Computed values

When Ba3Au2Zn2As4 (P-3m1) (-1.5% uniaxial strain along [1-100]) is calculated with HSE06 hybrid DFT, the calculated band gap is 0.2 eV.
When MoCl6 (P-31m) (at 0.5 GPa) is calculated with DFT-LDA, the calculated band gap is 0.6 eV.
When the indium bismuth oxide InBiO4 (P2/c) is calculated with HSE06 hybrid DFT, the calculated band gap is 1.1 eV.
When Nb3Ir (Pm-3n) (+1% biaxial strain in the (001) plane) is calculated with HSE06 hybrid DFT, the calculated band gap is 0.0 eV. As measured, unstrained Nb3Ir (Pm-3n) has a band gap of 0 eV (a metal, no gap).
We ran BLYP on the Ca-Ag-Sn compound Ca2AgSn (P4/mmm) and found that its calculated band gap is 0.0 eV.
When Si (C2/m) is calculated with B3LYP, the calculated band gap is 1.4 eV. Experiment gives Si (cubic, Fd-3m) a band gap of 1.11 eV.
When hexagonal GaInO3 (P63/mmc) (ε_[11-20] = -0.75%, uniaxial) is calculated with DD-r²SCANH, the calculated band gap is 4.4 eV. In the lab, unstrained GaInO3 (β-Ga2O3 type, C2/m) shows a band gap of 3.3 eV (approximate).
When InSbS3 (C2/m) (+1% biaxial strain in the (100) plane, other dimensions held) is calculated with r²SCAN+rVV10, the calculated band gap is 1.3 eV.
When Rb2SF4Cl2 (I4/mmm) (constrained to the Cs2SF4Cl2 lattice) is calculated with evGW0@r²SCAN, the calculated band gap is 5.2 eV.
When the Pd-Mg-In compound Pd3MgIn2 (P-3m1) is calculated with HSE06 hybrid DFT, the calculated band gap is 0.0 eV.
We ran r2SCAN meta-GGA on the Ti-Ag compound TiAg (Pm-3m) and found that its calculated band gap is 0.0 eV.
We ran HSE06 hybrid DFT on the Co-Ni-Pt-Ga compound Co4NiPtGa6 (I4/mmm) (pressure: 15 GPa) and found that its calculated band gap is 0.0 eV.
When the potassium thorium bromide K2ThBr6 (P-31m) is calculated with LAK, the calculated band gap is 4.5 eV.
We ran HSE06 hybrid DFT on the strontium titanium oxide Sr2TiO4 (Pbam) and found that its calculated band gap is 4.3 eV. As measured, Sr2TiO4 (I4/mmm) has a band gap of 3.25 eV (powder, photoelectrochemical photocurrent spectrum).
When Ga4NAs2Sb (I-42m) (pressure: 0.5 GPa) is calculated with TASK, the calculated band gap is 1.0 eV.
When Ga2Al3Sb2As3 (Cm) (-0.5% (001) biaxial strain) is calculated with DFT (PBEsol), the calculated band gap is 0.8 eV.
When the chromium boride CrB4 (Immm) ((001) biaxial strain, ε∥ = +1.6%, ε⊥ = 0) is calculated with r2SCAN meta-GGA, the calculated band gap is 0.0 eV.
When the Ti-Nb-Mn-Ru compound TiNbMnRu (Cmm2) is calculated with HSE06 hybrid DFT, the calculated band gap is 0.0 eV.
We ran PBEsol+D3 on the magnesium indium phosphide MgInP (P3m1) and found that its calculated band gap is 0.0 eV.
We ran HSE06 hybrid DFT on Cd5Sn3Se8 (R-3m) (+1.5% biaxial strain in the (0001) plane) and found that its calculated band gap is 0.0 eV.
We ran DSH on CdHe2HfF6 (Fm-3m) and found that its calculated band gap is 12.8 eV.
When In3NP2 (P63mc) is calculated with r²SCANh, the calculated band gap is 0.2 eV.
When CN (Pnnm) is calculated with MS0, the calculated band gap is 4.8 eV.
We ran HISS on ordered CdSe0.5Te0.5 (I-42d) and found that its calculated band gap is 1.8 eV.
We ran HSEsol on the gallium nitride GaN (P42/mnm) (pressure: 8 GPa) and found that its calculated band gap is 3.4 eV. Experimentally, GaN (P63mc) at ambient pressure has a band gap of 3.36 eV (300 K, direct).
When ordered Cd0.75Hg0.25Te (P3m1) is calculated with HSE06 hybrid DFT, the calculated band gap is 1.0 eV. As measured, Cd0.75Hg0.25Te (alloy, F-43m) has an optical gap of 1.03 eV (film, electrodeposited, annealed at 300 C, optical absorption).
We ran HSE06 hybrid DFT on Zn2Sn2SeTe3 (R3m) and found that its calculated band gap is 0.0 eV.
When LaYGeSe (R3m) is calculated with WC, the calculated band gap is 0.0 eV.
We ran r2SCAN meta-GGA on In4Sb3P (Cm) (+2% uniaxial strain along [001], other dimensions held) and found that its calculated band gap is 0.0 eV.
We ran HSE06 hybrid DFT on Al2GaPAs2 (P3m1) (+1.2% (0001) biaxial strain) and found that its calculated band gap is 2.0 eV.
We ran r2SCAN meta-GGA on the rubidium sodium niobium oxide RbNa2NbO4 (I-42m) and found that its calculated band gap is 4.8 eV.
We ran HSE06 hybrid DFT on velikite (SnHgCu2S4) (-1.5% (001) biaxial strain) and found that its calculated band gap is 0.9 eV. Experimentally, unstrained SnHgCu2S4 (I-42m) has a band gap of 0.83 eV (powder, UV/Vis/NIR diffuse reflectance).